Calculated properties

When CaCdGe (P-62m) is measured, a = 7.306, c = 4.479 Å (hexagonal P-62m, powder XRD).
Q: What does LDA give for hexagonal CaCdGe (P-62m, No. 189)?
A: The density is 5.808 g/cm³, the mean distance to the nearest neighbour is 2.822 Å, the lattice constant a is 7.140 Å, the lattice constant c is 4.373 Å and the mean distance from the Ge site to its 9 nearest neighbours is 2.926 Å.

Q: What does PBEsol give for FeAuNi2 (Pmma)?
A: The density is 12.35 g/cm³, the mean distance to the nearest neighbour is 2.444 Å, the lattice constant a is 5.290 Å, the lattice constant b is 3.555 Å, the lattice constant c is 5.295 Å and the mean distance from the Au site to its 12 nearest neighbours is 2.660 Å.

Q: What does PBE give for orthorhombic MoSiO₄ (Cmmm, No. 65)?
A: The density is 5.434 g/cm³, the mean distance to the nearest neighbour is 1.829 Å, the lattice constant a is 6.401 Å, the lattice constant b is 6.588 Å, the lattice constant c is 2.725 Å and the mean distance from the Si site to its 6 nearest neighbours is 1.797 Å.

Q: What does PBEsol give for Al3SbAs2 (I-4m2)?
A: The density is 3.911 g/cm³, the mean distance to the nearest neighbour is 2.509 Å, the lattice constant a is 4.135 Å, the lattice constant c is 17.51 Å and the mean distance from the Sb site to its 4 nearest neighbours is 2.624 Å.

Q: What does PBEsol give for hexagonal Be₂TaVP₂ (P-6m2, No. 187)?
A: The density is 7.499 g/cm³, the mean distance to the nearest neighbour is 2.229 Å, the lattice constant a is 3.549 Å, the lattice constant c is 6.331 Å and the mean distance from the P site to its 3 nearest neighbours is 2.049 Å.

Task: estimate the r2SCAN result for In2PAs (P-4m2).
Answer: density 5.142 g/cm³, mean distance to the nearest neighbour 2.588 Å, lattice constant a 4.247 Å, lattice constant c 6.006 Å and mean distance from the In site to its 4 nearest neighbours 2.601 Å

Task: estimate the PBE result for Ca3ZnCu2O6 (P2/m).
Answer: density 4.626 g/cm³, mean distance to the nearest neighbour 2.077 Å, lattice constant a 5.039 Å, lattice constant b 3.925 Å, lattice constant c 7.489 Å and β of the conventional cell 97.97 °

Q: What does PBE give for tetragonal CdBeTiPb₂ (P4/nmm, No. 129)?
A: The density is 7.939 g/cm³, the mean distance to the nearest neighbour is 2.708 Å, the lattice constant a is 4.517 Å, the lattice constant c is 11.97 Å and the mean distance from the Cd site to its 16 nearest neighbours is 3.660 Å.

Task: estimate the r2SCAN result for spinel CuRh₂Se₄ (+1.6% biaxial strain in the (001) plane).
Answer: density 6.994 g/cm³, mean distance to the nearest neighbour 2.435 Å, shortest distance from Rh to its first shell of neighbours 2.487 Å, longest distance from Rh to its first shell of neighbours 2.501 Å and strain normal to the (001) plane -1.680 %

Task: estimate the PBE result for Y2Co2AlAs (P4mm).
Answer: density 5.951 g/cm³, mean distance to the nearest neighbour 2.589 Å, lattice constant a 4.079 Å and mean distance from the Y site to its first shell of neighbours 3.007 Å

Task: estimate the rev-vdW-DF2 result for orthorhombic In₃B₅N₈ (Pmm2, No. 25).
Answer: density 4.575 g/cm³, mean distance to the nearest neighbour 1.545 Å, lattice constant a 5.514 Å, lattice constant b 6.045 Å, lattice constant c 5.559 Å and mean distance from the In site to its 3 nearest neighbours 2.033 Å

Q: What does PBE give for InGaAlSb3 (P3m1)?
A: The density is 4.954 g/cm³, the mean distance to the nearest neighbour is 2.720 Å, the lattice constant a is 4.500 Å, the lattice constant c is 11.03 Å and the mean distance from the Sb site to its 4 nearest neighbours is 2.757 Å.

Task: estimate the PBEsol result for rhombohedral PbAl₂ZrO₆ (R32, No. 155).
Answer: density 7.148 g/cm³, mean distance to the nearest neighbour 1.971 Å, lattice constant a 5.294 Å, lattice constant c 12.87 Å and mean distance from the Pb site to its 3 nearest neighbours 2.396 Å

In the lab, NiS (phase not stated) shows a density of 5.3 g/cm³.
Task: estimate the PBEsol result for cubic nickel sulphide (Fm-3m, No. 225).
Answer: density 5.976 g/cm³, mean distance to the nearest neighbour 2.327 Å, lattice constant a 4.655 Å and mean distance from the S site to its 6 nearest neighbours 2.327 Å

Task: estimate the r2SCAN result for tetragonal ScPb₂SbO₆ (P4/mmm, No. 123) (P4/mmm order with 33% unlike pairs).
Answer: density 8.424 g/cm³ and mean distance to the nearest neighbour 2.136 Å

Experiment gives MoSi2 (I4/mmm) a density of 6.27 g/cm³ and a = 3.2, c = 7.861 Å (tetragonal CaC2 type).
Q: What does PBEsol give for α-moly disilicide (I4/mmm, No. 139)?
A: The density is 6.347 g/cm³, the mean distance to the nearest neighbour is 2.586 Å, the lattice constant a is 3.190 Å, the lattice constant c is 7.821 Å and the shortest distance from Mo to another atom is 2.599 Å.

Task: estimate the PBEsol result for PbCdTe2O6 (Pm).
Answer: density 6.929 g/cm³, mean distance to the nearest neighbour 2.005 Å, lattice constant a 4.016 Å, lattice constant b 5.779 Å, lattice constant c 6.931 Å and β of the conventional cell 92.19 °

Q: What does PBEsol give for monoclinic HfZrSe₄ (P2₁/c, No. 14)?
A: The density is 6.643 g/cm³, the mean distance to the nearest neighbour is 2.620 Å, the lattice constant a is 6.988 Å, the lattice constant b is 6.629 Å, the lattice constant c is 6.986 Å and the β of the conventional cell is 115.2 °.

Task: estimate the PBEsol result for tetragonal Hf₄W₂SiGeO₁₆ (P-4m2, No. 115).
Answer: density 8.348 g/cm³, mean distance to the nearest neighbour 1.839 Å, lattice constant a 6.667 Å, lattice constant c 6.437 Å and mean distance from the W site to its 4 nearest neighbours 1.858 Å

Measurements on unstrained CaB6 (Pm-3m) find a density of 2.44 g/cm³ (X-ray density).
Q: What does PBE give for CaB6 (Pm-3m) (+1.6% biaxial strain in the (110) plane)?
A: The density is 2.393 g/cm³, the mean distance to the nearest neighbour is 1.879 Å, the shortest distance from B to its first shell of neighbours is 1.679 Å, the longest distance from B to its first shell of neighbours is 1.763 Å and the strain normal to the (110) plane is -1.135 %.

When LiF (Fm-3m) is measured, the density is 2.64 g/cm³ (single crystal, 295.4 K) and a = 4.017 Å.
Task: estimate the PBEsol result for LiF (Fm-3m).
Answer: density 2.695 g/cm³, mean distance to the nearest neighbour 1.999 Å, lattice constant a 3.998 Å and mean distance from the F site to its 6 nearest neighbours 1.999 Å

Q: What does PBE give for cubic PtCdPb (P-43m, No. 215)?
A: The density is 11.70 g/cm³, the mean distance to the nearest neighbour is 2.862 Å and the lattice constant a is 6.637 Å.

In the lab, IrAl (Pm-3m) shows a density of 13.709 g/cm³ (X-ray).
Q: What does r2SCAN give for orthorhombic IrAl (Pnma, No. 62)?
A: The density is 12.51 g/cm³, the mean distance to the nearest neighbour is 2.533 Å, the lattice constant a is 6.148 Å, the lattice constant b is 2.916 Å, the lattice constant c is 6.490 Å and the mean distance from the Al site to its 8 nearest neighbours is 2.598 Å.

In experiments on In2O3 (Ia-3), the density is 7.2 g/cm³.
Q: What does PBEsol give for trigonal diindium trioxide (P-3m1, No. 164)?
A: The density is 7.474 g/cm³, the mean distance to the nearest neighbour is 2.157 Å, the lattice constant a is 3.419 Å, the lattice constant c is 6.093 Å and the mean distance from the In site to its 7 nearest neighbours is 2.304 Å.